{"formula": "Zr10AlCd6Sn", "sg": "P-31m, trigonal", "xc": "PBEsol", "formation energy per atom [eV/atom]": -0.2}
{"formula": "CoCu3", "sg": "R-3m, rhombohedral", "case": "-4.5% biaxial strain in the (11-20) plane", "xc": "vdW-DF2", "net spin moment [μB/atom]": 0.4}
{"formula": "Mg2SbBr", "sg": "R-3m", "xc": "PET-OMat-S (machine-learned potential)", "elastic constant C11 [GPa]": 63.36, "elastic constant C12 [GPa]": 26.87, "elastic constant C13 [GPa]": 16.30, "elastic constant C33 [GPa]": 52.84, "elastic constant C44 [GPa]": 3.05}
{"formula": "dyscrasite (Ag3Sb)", "sg": "Pmm2, orthorhombic", "case": "-1% uniaxial strain along [001]", "xc": "r2SCAN", "atomic volume [A^3/atom]": 20, "measured": "unstrained Ag3Sb (Pmm2): volume 18.69 Å³/atom (diffraction)"}
{"formula": "InAl3SbAs3", "sg": "Cm, monoclinic", "xc": "PBEsol", "longitudinal wave speed cL in a polycrystal [km s⁻¹]": 4.927, "transverse elastic wave velocity in the polycrystal [km s⁻¹]": 2.735, "elastic Debye temperature θD [K]": 307.8}
{"formula": "PrZnPO", "sg": "R-3m, rhombohedral", "xc": "PBEsol", "atomic volume [A^3/atom]": 17}
{"formula": "InAuAl2P4", "sg": "Pmm2, orthorhombic", "xc": "PET-OMAD-S (machine-learned potential)", "atomic volume [A^3/atom]": 22}
{"formula": "zhangpeishanite (BaFCl)", "xc": "PBEsol", "density ρ [g/cc]": 4.665, "mean nearest-neighbour distance [Å]": 2.815, "lattice constant a [Å]": 4.358, "unit cell dimension c [Å]": 7.188, "average nearest-neighbor distance at the 4-coordinate Ba site [Å]": 2.634, "measured": "density 4.51 g/cm³ (tetragonal, 291 K), a = 4.394 Å (PbFCl type)"}
{"formula": "Zn2SSe", "sg": "P-4m2, tetragonal", "case": "+3% biaxial strain in the (100) plane", "xc": "PET-MAD-S 1.6 (machine-learned potential)", "atomic volume [A^3/atom]": 22}
{"formula": "Pb4SnSe5", "sg": "R-3m", "case": "on the lattice of Pb4SnS5", "xc": "HSE06", "remark": "doubtful: the step to a band edge, which was taken from another method's bands, may not hold here", "theoretical E_gap [eV]": 0.0}
{"formula": "3C-SiC", "sg": "F-43m", "case": "at 12 GPa", "xc": "revTPSS", "enthalpy relative to the P63mc phase (form 1) [meV per atom]": 1.20}
{"formula": "MoSSe", "case": "free-standing 2D crystal, -1% biaxial strain in its plane", "xc": "Stillinger-Weber (force field)", "remark": "without LO-TO splitting", "ω_max(Γ) [1/cm]": 490}
{"formula": "TiSiO4", "sg": "Cmmm, orthorhombic", "case": "+1.5% biaxial strain in the (001) plane", "xc": "rigid-ion Morse (force field)", "atomic volume [A^3/atom]": 10}
{"formula": "Sr2MnTeO6", "sg": "C2/m, monoclinic", "xc": "PET-OMat-S (machine-learned potential)", "remark": "without LO-TO splitting", "ω_max(Γ) [1/cm]": 663}
{"formula": "ScBa2TaO6", "sg": "Pmm2, orthorhombic", "xc": "PBE", "atomic volume [A^3/atom]": 14}
{"formula": "AuI", "sg": "P42/ncm, tetragonal", "case": "+4.5% biaxial strain in the (001) plane, other dimensions held", "xc": "PET-OMat-S+D3(BJ) (machine-learned potential)", "E(ε) − E(0) [meV per atom]": 10.81, "average in-plane stress (tensile positive) [GPa]": 1.073}